Computed values

- In5Al2As4Sb3 (space group Cm), neutral As-on-Sb antisite (next to 4 In), 28-atom cell: GW (G0W0 from r2SCAN) calculated largest spacing between adjacent energy levels near the Fermi level 0.402 eV, calculated E_gap (HOMO-LUMO) 0.402 eV
- Ag2HgSiSe3Te (space group Cm): HSE06 hybrid DFT calculated largest spacing between adjacent energy levels near the Fermi level 0.813 eV, calculated E_gap (HOMO-LUMO) 0.813 eV
- N₂₃OSc₁₂Y₁₂ (space group C2): HSE06 hybrid DFT calculated largest spacing between adjacent energy levels near the Fermi level 1.007 eV, calculated E_gap (HOMO-LUMO) 0.000 eV
- LiTlSSe (space group I212121), neutral S-on-Se antisite, 32-atom cell: PBE0+SOC calculated largest spacing between adjacent energy levels near the Fermi level 2.503 eV, calculated E_gap (HOMO-LUMO) 2.503 eV
- AsKZn (space group P-6m2): AM05 calculated largest spacing between adjacent energy levels near the Fermi level 0.339 eV, calculated E_gap (HOMO-LUMO) 0.339 eV
- NaMgLaTeO6 (space group P21/m), Cs substituting for Na, 1 in 4: mTASK calculated largest spacing between adjacent energy levels near the Fermi level 4.261 eV, calculated E_gap (HOMO-LUMO) 4.261 eV
- As₂SSe₂ (space group P-1): HSE06+D3(BJ) calculated largest spacing between adjacent energy levels near the Fermi level 1.020 eV, calculated E_gap (HOMO-LUMO) 1.020 eV; vs experimental value: As2SSe2 (amorphous): optical gap = 1.62 eV (298 K, glass; edge at 15% transmission, 0.178 cm thick (absorption about 8 cm-1), optical transmission)
- rhombohedral double perovskite Ba₂BiO₆Sb: HSEsol calculated largest spacing between adjacent energy levels near the Fermi level 2.788 eV, calculated E_gap (HOMO-LUMO) 2.788 eV
- SrPb3Ti4O12 (space group Amm2): OFR2 calculated largest spacing between adjacent energy levels near the Fermi level 2.127 eV, calculated E_gap (HOMO-LUMO) 2.127 eV
- CuF₃, two-dimensional (2D) nanosheet: r2SCAN+D3(BJ)-ATM calculated largest spacing between adjacent energy levels near the Fermi level 1.774 eV, calculated E_gap (HOMO-LUMO) 1.774 eV
- Cd₃HgTe₆Zn₂ (space group Pm), Sb replacing Te (SbTe) (next to 1 Cd and 3 Zn), 1/12 substitution: TPSS calculated largest spacing between adjacent energy levels near the Fermi level 0.458 eV, calculated E_gap (HOMO-LUMO) 0.000 eV
- F₆Na₂Sn (space group P-31m): r2SCAN+rVV10 calculated largest spacing between adjacent energy levels near the Fermi level 6.264 eV, calculated E_gap (HOMO-LUMO) 6.264 eV
- CuKS (space group P6₃/mmc), neutral antisite Cu on the S sublattice (CuS), supercell size: 24 atoms: HSE06 hybrid DFT calculated largest spacing between adjacent energy levels near the Fermi level 0.865 eV, calculated E_gap (HOMO-LUMO) 0.000 eV
- GeRb₂Zn (space group Cmcm), neutral vacancy on the Ge sublattice (VGe), supercell size: 32 atoms: PBE0 (remark: doubtful: a hybrid seldom loses a moment, so this one has probably kept a false state from its start) calculated largest spacing between adjacent energy levels near the Fermi level 1.171 eV, calculated E_gap (HOMO-LUMO) 1.171 eV, total spin magnetic moment of the cell 0.000 μB, largest local magnetic moment (spin contribution) 0.000 μB
- SrTe₂ (space group I4/mcm), neutral vacancy on the Te sublattice (VTe), supercell size: 48 atoms: r2SCAN+D4 calculated largest spacing between adjacent energy levels near the Fermi level 0.674 eV, calculated E_gap (HOMO-LUMO) 0.674 eV
- CdPbS₂ (space group P1): DFT-LDA calculated largest spacing between adjacent energy levels near the Fermi level 0.706 eV, calculated E_gap (HOMO-LUMO) 0.706 eV
- Mo₂Se₂Te₄Ti (space group P3m1), neutral vacancy on the Te sublattice (VTe) (site 1 of 4), supercell size: 36 atoms: HSE06 hybrid DFT calculated largest spacing between adjacent energy levels near the Fermi level 0.278 eV, calculated E_gap (HOMO-LUMO) 0.278 eV, total spin magnetic moment of the cell 0.000 μB, largest local magnetic moment (spin contribution) 0.061 μB
- Al₂AsIn₂Sb₃ (space group P1), neutral antisite Al on the As sublattice (AlAs), supercell size: 32 atoms: HSE06 hybrid DFT calculated largest spacing between adjacent energy levels near the Fermi level 0.854 eV, calculated E_gap (HOMO-LUMO) 0.000 eV
- Cs₂H₆LiMn (space group P-3m1), O replacing H (OH), doped with 8.33% oxygen: HSE06 hybrid DFT (remark: doubtful) calculated largest spacing between adjacent energy levels near the Fermi level 2.022 eV
- K2Ag2GeSe4 (space group Fddd), rubidium at the potassium position, 1 in 8: DD-r2SCANH calculated largest spacing between adjacent energy levels near the Fermi level 2.412 eV, calculated E_gap (HOMO-LUMO) 2.412 eV; vs experimental value: undoped K2Ag2GeSe4 (orthorhombic): band gap = 2.0 eV
- AlGaIn₆N₈ (space group Pm), neutral vacancy on the N sublattice (VN) (site 6 of 8), supercell size: 32 atoms: DD-PBE0 calculated largest spacing between adjacent energy levels near the Fermi level 1.241 eV, largest local magnetic moment (spin contribution) 0.039 μB
- cubic SZn: r2SCAN meta-GGA calculated largest spacing between adjacent energy levels near the Fermi level 2.720 eV, calculated E_gap (HOMO-LUMO) 2.720 eV; vs experimental value: band gap = 3.7 eV (295 K, optical transmission)
- O₂Se (space group P2₁2₁2₁), In replacing Se (InSe), 1/8 substitution: DD-r2SCANH (remark: doubtful) calculated largest spacing between adjacent energy levels near the Fermi level 2.710 eV
- As₄CdGeSiZn (space group I-4), Ga replacing Ge (GaGe), 1/5 substitution: HSE06 hybrid DFT calculated largest spacing between adjacent energy levels near the Fermi level 1.293 eV, calculated E_gap (HOMO-LUMO) 0.000 eV
- scheelite-type BaO₄W (space group I4₁/a): DD-RSH-CAM calculated largest spacing between adjacent energy levels near the Fermi level 8.284 eV, calculated E_gap (HOMO-LUMO) 8.284 eV
- rock-salt CdS (space group Fm-3m), V substituting for Cd, 6.25% V: HSE06 hybrid DFT (remark: doubtful) calculated largest spacing between adjacent energy levels near the Fermi level 0.780 eV; vs experimental value: undoped CdS (wurtzite, zincblende): band gap = 2.42 eV (300 K, direct)
- CaZrTeO6 (space group P312), H substituting for O, 1 in 18: HISS calculated largest spacing between adjacent energy levels near the Fermi level 2.756 eV, calculated E_gap (HOMO-LUMO) 1.317 eV, total spin magnetic moment of the cell 1 μB, largest local magnetic moment (spin contribution) 0.153 μB
- BaO₁₆Ta₆ (space group Amm2), P replacing O (PO) (site 4 of 10), 1/32 substitution: DD-PBE0 calculated largest spacing between adjacent energy levels near the Fermi level 2.268 eV, calculated E_gap (HOMO-LUMO) 2.268 eV, total spin magnetic moment of the cell 1 μB, largest local magnetic moment (spin contribution) 0.486 μB
- Mg₃N₂ (space group P6₃/mmc): HSE06 hybrid DFT calculated largest spacing between adjacent energy levels near the Fermi level 2.523 eV, calculated E_gap (HOMO-LUMO) 2.523 eV; vs experimental value: Mg3N2 (anti-bixbyite, Ia-3): band gap = 2.8 eV
- Cl₃In, Y replacing In (YIn) in a sheet, 1/8 substitution: r2SCAN meta-GGA calculated largest spacing between adjacent energy levels near the Fermi level 4.596 eV, calculated E_gap (HOMO-LUMO) 4.596 eV
- MgSSe₂Zn₂ (space group Cm), Te replacing Se (TeSe) (site 3 of 4), 1/8 substitution: GW (G0W0 from r2SCAN) calculated largest spacing between adjacent energy levels near the Fermi level 2.930 eV, calculated E_gap (HOMO-LUMO) 2.930 eV
- S₃SeTe₂Zn₆ (space group Cm): LAK calculated largest spacing between adjacent energy levels near the Fermi level 1.653 eV, calculated E_gap (HOMO-LUMO) 1.653 eV